TiNb in Pmm2 by DFT (r2SCAN) -> density of states within about 0.2 eV of the Fermi energy 1.239 states/eV per atom
PtSeTe in P3m1, P = 1.5 GPa by r2SCAN+rVV10 -> density of states within about 0.2 eV of the Fermi energy 0.295 states/eV per atom, mean Fermi velocity ⟨v_F⟩ 5.155 10⁵ m/s
Ti₂CGa MAX phase in P6₃/mmc by DFT (PBE) -> density of states within about 0.2 eV of the Fermi energy 0.342 states/eV per atom
low-temperature phase manganese bismuth in P6₃/mmc by DFT (r2SCAN) -> density of states within about 0.2 eV of the Fermi energy 0.352 states/eV per atom, mean Fermi velocity ⟨v_F⟩ 6.987 10⁵ m/s, spin polarization near the Fermi level 21.46 %, maximum local spin moment 4.067 μ_B [experimental value: ordered moment 3.5 μB (single crystal, for Mn, 300 K, single-crystal neutron diffraction)]
Au-Cd compound AuCd in P6₃/mmc by DFT (PBE) -> density of states within about 0.2 eV of the Fermi energy 0.266 states/eV per atom, mean Fermi velocity ⟨v_F⟩ 11.27 10⁵ m/s, direction-averaged ω_p 6.777 eV, basal-plane Drude plasma energy ħω_p 6.853 eV, free-carrier plasma energy in the c direction 6.621 eV, ρ × λ (directional average) 13.26 10⁻¹⁶ Ω m²
Mn-Ag-Cu compound Mn₃Ag₂Cu₅ in P4/mmm, (001) plane strained biaxially by -0.8% by DFT-LDA -> density of states within about 0.2 eV of the Fermi energy 0.682 states/eV per atom, spin polarization near the Fermi level -57.67 %, maximum local spin moment 3.173 μ_B
In₃B₂P₃Sb₂ in R3m, P = 4 GPa by revPBE -> density of states within about 0.2 eV of the Fermi energy 0.254 states/eV per atom
cubic SrRuO3 in Pm-3m by WC -> density of states within about 0.2 eV of the Fermi energy 0.550 states/eV per atom, spin polarization near the Fermi level 5.66 %, maximum local spin moment 0.949 μ_B [experimental value: SrRuO3 (Pnma): ordered moment 1.4 μB (for Ru, neutron powder diffraction)]